Computed values

Measurements on PtSi (Pnma) find a plasma energy of 3.69 eV (film, IR ellipsometry).
Q: What does DFT-r2SCAN give for PtSi (space group C2/m)?
A: The DOS within ~0.2 eV of EF is 0.277 states/eV per atom, the mean Fermi velocity ⟨vF⟩ is 11.16 10⁵ m/s, the unscreened plasma energy averaged over polarisation directions is 7.758 eV and the ρ0λ averaged over transport directions is 9.667 10⁻¹⁶ Ω m².

Task: estimate the PET-OMat-S (machine-learned potential) result for Ni3Au3Pd2 (space group C222).
Answer: bulk modulus K 163 GPa

Task: estimate the DFT-r2SCAN result for Rb2LiLuF6 (space group Fm-3m).
Answer: theoretical minimum vertical band gap 7.234 eV

Task: estimate the DFT-PBEsol result for Cu4HfLi (space group F-43m) (remark: without LO-TO splitting).
Answer: maximum zone-center phonon frequency (no LO-TO splitting) 366 cm^-1

Q: What does DFT-HSE06 give for BaSrHgP2 (space group Cmc21)?
A: The formation energy is -0.97 eV per atom.

Task: estimate the DFT-PBEsol result for In3Rh5PdGd3 (space group Imm2).
Answer: average distance from Rh to its 8 nearest neighbors 2.858 angstrom

Q: What does DFT-PBEsol give for Pt8Co (space group I4/mmm) (biaxial ε∥ = +1.5%, (001) plane) (remark: without LO-TO splitting)?
A: The maximum zone-center phonon frequency (no LO-TO splitting) is 179 cm^-1.

Measurements on YCo3B2 (P6/mmm) at ambient pressure find a band gap of 0 eV (a metal, no gap).
Q: What does DFT-HSE06 give for YCo3B2 (space group P6/mmm) (at 5 GPa)?
A: The theoretical Eg is 0.00 eV.

As measured, unstrained AlN (zincblende, F-43m) has a band gap of 5.34 eV.
Task: estimate the DFT-HSE06 result for cubic AlN (space group F-43m) (uniaxial strain ∥ [110]: -2%).
Answer: theoretical Eg 4.43 eV

Task: estimate the PBEsol+DMFT result for W2Ti (space group Cmme).
Answer: largest local d moment surviving at long times in the paramagnet 0.266 Bohr magnetons, largest instantaneous d-shell magnetic moment 1.658 Bohr magnetons and quasiparticle mass enhancement 1.161

Q: What does DFT-r2SCAN give for La4SnSe2S (space group I4/mmm)?
A: The DOS within ~0.4 eV of EF is 0.452 states/eV per atom, the largest normal-mode wavenumber at the simulation cell's Brillouin-zone center is 227.6 cm^-1 and the mixing energy relative to La4SnSe3 and La4SnS3 in the I4/mmm structure is 1.092 meV/atom.

Q: What does r2SCAN+SOC give for Rb2NaHgF6 (space group Fm-3m)?
A: The volume per atom is 16.9 Å3/atom.

Q: What does DFT-PBEsol give for TaLaO4 (space group I4_1/amd)?
A: The theoretical minimum vertical band gap is 4.481 eV.

Experiment gives unstrained MgSiO3 (enstatite, Pbca) a band gap of 8.8 eV (300 K, normal-incidence specular reflectance).
Q: What does RS-DDH give for MgSiO3 post-perovskite (space group Cmcm) (uniaxial strain ∥ [010]: -2%)?
A: The theoretical Eg is 8.46 eV.

Q: What does GAM give for La4Ba2SO7 (space group R3m) (biaxial ε∥ = +1.5%, (0001) plane)?
A: The strain energy per atom is 3.298 meV/atom and the average in-plane normal stress (+ tensile, − compressive) is 1.969 GPa.

Task: estimate the DFT-PBEsol result for GaAgGeS4 (space group I-4).
Answer: ε(0) 9.5

Task: estimate the AM05 result for Sn2Ge4SiC (space group Fmm2).
Answer: volume per atom 22.0 Å3/atom

Q: What does vdW-DF2 give for ilmenite-type MnGeO3?
A: The net magnetization is 0.00 μB/atom.

Task: estimate the MS-PBEl result for Pt2P3N (space group P2_1).
Answer: mixing energy relative to PtN2 and PtP2 in the Pa-3 structure 71.32 meV/atom

Q: What does DFT-r2SCAN give for Ag2CaBaTe2F2 (space group P4mm)?
A: The ε(0) is 15.8.

Q: What does DFT-r2SCAN give for Ru2Mo3Cr (space group R-3m) ((11-20) biaxial strain, ε∥ = +2.4%, ε⊥ = 0) (remark: doubtful)?
A: The DOS within ~0.2 eV of EF is 0.662 states/eV per atom.

Task: estimate the vdW-DF-cx result for Zr2S3Se (space group Pm).
Answer: formation energy -1.70 eV per atom

Q: What does HSE06+D3(BJ) give for V2MgBr6 (space group C2/m) (remark: not the ground state)?
A: The net magnetization is 0.67 μB/atom.

Q: What does DFT-r2SCAN give for Cu9Au2Pt (space group P-3m1)?
A: The lowest zone-center optical phonon frequency (negative if imaginary) is 70.74 cm^-1.